First-principles data

rock salt silver monobromide (No. 225); r2SCAN+D3(BJ); effective mass of electrons 0.22 m_0; vs experimental value: electron mass = 0.29 m_e (polaron)
ordered Ge0.5Si0.5C (No. 115), +1% uniaxial deformation along [001]; vdW-DF-cx; effective mass of electrons 0.31 m_0
gallium monoarsenide; PBEsol; effective mass of electrons 0.02 m_0; vs experimental value: electron mass = 0.07 m_e (zincblende)
InBPSb (No. 160), ε_biax = -1.5% in the (0001) plane; WC (remark: doubtful: the gap is so narrow that the bands may be inverted); effective mass of electrons 0.31 m_0
rock-salt SrSe (Fm-3m); LDA; effective mass of electrons 0.35 m_0
ordered AlP0.5Sb0.5 (No. 115), +0.75% uniaxial deformation along [001]; WC (remark: doubtful); effective mass of electrons 0.26 m_0
Na2LiCo3O6 (No. 12); PBEsol (remark: doubtful); effective mass of electrons 1.21 m_0
rutile hafnium dioxide (No. 136); PBE; effective mass of electrons 0.75 m_0
rock-salt PbSe (Fm-3m), +2.4% uniaxial strain along [001]; r2SCAN; effective mass of electrons 0.15 m_0; vs experimental value: unstrained PbSe (NaCl-type, Fm-3m): electron mass = 0.048 m_e (density-of-states)
zinc blende ZnS (No. 216), pressure: 9 GPa; GLLB-SC; effective mass of electrons 0.22 m_0; vs experimental value: ZnS (F-43m) at ambient pressure: electron mass = 0.2 m_e (infrared cyclotron resonance in pulsed fields)
rhombohedral sodium azide; LDA; effective mass of electrons 1.43 m_0
ordered CuI0.75Cl0.25 (No. 215); r2SCAN+D3(BJ); effective mass of electrons 0.22 m_0
cuprite (dicopper oxide); LDA; effective mass of electrons 0.85 m_0; vs experimental value: electron mass = 1 m_e (cuprite, single crystal, 1.2 K, magneto-absorption up to 32 T with exciton level fit)
B2PSb (No. 160), -1.5% uniaxial deformation along [0001]; r2SCAN+D4; effective mass of electrons 0.31 m_0
YGaN2 (P3m1), -2.25% biaxial strain in the (11-20) plane; PBEsol; effective mass of electrons 0.14 m_0
zinc blende carborundum, ε_biax = -3.6% in the (001) plane; revTPSS; effective mass of electrons 0.28 m_0; vs experimental value: unstrained SiC (zincblende, F-43m): electron mass = 0.31 m_e